Calculated properties

## Ni31Si12 in P321
r2SCAN0 results
lattice parameter a: 6.567 Å
unit cell dimension c: 12.236 Å
experimental value: a = 6.671 Å (trigonal P321, diffraction)

## A15 Zr3Au in Pm-3n
vdW-DF2 results
lattice parameter a: 5.650 Å
experimental value: a = 5.482 Å (A15)

## selenium(IV) oxide (SeO$_{2}$) in P4$_{2}$/mbc, tetragonal
optB86b-vdW results
lattice parameter a: 8.306 Å
unit cell dimension c: 5.122 Å
experimental value: a = 8.353, c = 5.051 Å (tetragonal)

## Ca5(PO4)3F in P63/m
B3LYP results
lattice parameter a: 9.506 Å
unit cell dimension c: 6.886 Å
experimental value: a = 9.368, c = 6.887 Å (fluorapatite)

## rhombohedral Bi2Te3 in R-3m
hybrid DFT (HSE06) results
lattice parameter a: 4.387 Å
unit cell dimension c: 32.724 Å
experimental value: a = 4.38, c = 30.436 Å (rhombohedral tetradymite, 300 K, hexagonal setting, powder XRD)

## RbClO3 in R3m
r2SCAN+D4 results
lattice parameter a: 6.050 Å
unit cell dimension c: 8.025 Å
experimental value: a = 6.089, c = 8.174 Å (298 K, X-ray powder diffraction)

## calcium metavanadate (CaV$_{2}$O$_{6}$) in C2/m, monoclinic
LAK results
lattice parameter a: 9.996 Å
b-axis lattice constant: 3.657 Å
unit cell dimension c: 7.148 Å
β: 104.11 °
experimental value: a = 10.049, b = 3.671, c = 7.033 Å (powder XRD, on the paper's own axes)

## zinc telluride (ZnTe) in F-43m, cubic
AM05 results
lattice parameter a: 6.094 Å
experimental value: a = 6.1 Å (cubic)